Computed values

crystal, space group, method, remark, result, experiment
La3BeInS7, "P63, no. 173", r2SCAN meta-GGA, -, calculated direct gap E_g^dir 2.12 eV, -
Pr(ClO3)3·2H2O, "P212121, no. 19", HSE06 hybrid DFT, 4f levels left out, calculated direct gap E_g^dir 6.97 eV, -
Cs3ZnH5, "I4/mcm, no. 140", GW (G₀W₀@r2SCAN), -, calculated direct gap E_g^dir 5.04 eV; quasiparticle weight at the valence band maximum 0.78; quasiparticle renormalization factor Z at the CBM 0.84; calculated E_gap with SO coupling 5.04 eV; calculated spin-orbit-corrected direct band-gap energy 5.04 eV, -
Sc2GaF9, P-3m1, GW (G₀W₀@r2SCAN), -, calculated direct gap E_g^dir 11.81 eV; quasiparticle weight at the valence band maximum 0.79; quasiparticle renormalization factor Z at the CBM 0.88; calculated E_gap with SO coupling 11.67 eV; calculated spin-orbit-corrected direct band-gap energy 11.80 eV, -
Ta2PtS7, "C2/m, no. 12", HSE06 hybrid DFT, -, calculated direct gap E_g^dir 0.34 eV; calculated E_gap with SO coupling 0.14 eV; calculated spin-orbit-corrected direct band-gap energy 0.32 eV, -
Tl2MoBr6, "I4/m, no. 87", HSE06 hybrid DFT, -, calculated direct gap E_g^dir 1.32 eV, -
Bi2Sn3S6, "C2/m, no. 12", HSE06 hybrid DFT, -, calculated direct gap E_g^dir 0.47 eV; calculated E_gap with SO coupling 0.00 eV, -
Cs2U2NpSe6, "C2/m, no. 12", HSE06 hybrid DFT, -, calculated direct gap E_g^dir 0.51 eV, -
LiPbInO4, "Imma, no. 74", HSE06 hybrid DFT, -, calculated direct gap E_g^dir 2.59 eV; calculated E_gap with SO coupling 2.59 eV; calculated spin-orbit-corrected direct band-gap energy 2.59 eV, -
Sb2O(SO4)(TeO3), "P-1, no. 2", r2SCAN meta-GGA, -, calculated direct gap E_g^dir 4.12 eV; calculated E_gap with SO coupling 3.84 eV, -
C10H11F3O2S, "P21, no. 4", HSE06 hybrid DFT, -, calculated direct gap E_g^dir 4.67 eV; calculated E_gap with SO coupling 4.67 eV, -
NaBe2AsH2, "P21/m, no. 11", HSE06 hybrid DFT, -, calculated direct gap E_g^dir 3.62 eV; calculated E_gap with SO coupling 3.35 eV, -
ZnVO3, Cmcm, GW (G₀W₀@r2SCAN), -, calculated direct gap E_g^dir 3.08 eV; calculated E_gap with SO coupling 3.06 eV; magnitude of the valence-band-edge exchange splitting 2.16 eV; separation of the spin-resolved conduction band edges E_c↑ and E_c↓ 0.04 eV; quasiparticle weight at the valence band maximum 0.70; quasiparticle renormalization factor Z at the CBM 0.71, -
SrLaCuSe3, "Pnma, no. 62", HSE06 hybrid DFT, -, calculated direct gap E_g^dir 1.87 eV; calculated E_gap with SO coupling 1.83 eV, -
ZrSe2, P63/mmc, HSE06 hybrid DFT, -, calculated direct gap E_g^dir 1.41 eV; calculated E_gap with SO coupling 0.47 eV, "ZrSe2 (P-3m1): smallest direct gap 1.61 eV, band gap 1.2 eV"
Cr3H9S2O15, "P1, no. 1", HSE06 hybrid DFT, -, calculated direct gap E_g^dir 4.85 eV, -
germanium monosulfide, "P4/nmm, no. 129", HSE06 hybrid DFT, -, calculated direct gap E_g^dir 1.15 eV; calculated E_gap with SO coupling 1.13 eV, "GeS (Pnma): smallest direct gap 1.59 eV (single crystal, 295 K, photoreflectance); GeS (orthorhombic layered, Pnma): band gap 1.69 eV (80 K, optical absorption)"
Cu11Mg4O15, "Pm, no. 6", HSE06 hybrid DFT, -, calculated direct gap E_g^dir 3.06 eV, -
RbAgYCl6, "C2, no. 5", HSE06 hybrid DFT, -, calculated direct gap E_g^dir 1.73 eV, -
CuF2, Pbcn, HSE06 hybrid DFT, -, calculated direct gap E_g^dir 4.92 eV, -
Cs2LiNbS4, "P-1, no. 2", HSE06 hybrid DFT, -, calculated direct gap E_g^dir 3.49 eV; calculated E_gap with SO coupling 3.40 eV, -
NaSr2ReN4, "P21/m, no. 11", r2SCAN meta-GGA, -, calculated direct gap E_g^dir 2.52 eV; calculated E_gap with SO coupling 2.53 eV, -
Cu2HgGeTeS3, "Cm, no. 8", HSE06 hybrid DFT, -, calculated direct gap E_g^dir 0.85 eV; calculated E_gap with SO coupling 0.79 eV; calculated spin-orbit-corrected direct band-gap energy 0.79 eV, -
TbMoO4Cl, "C2/m, no. 12", HSE06 hybrid DFT, 4f levels left out, calculated direct gap E_g^dir 4.20 eV, -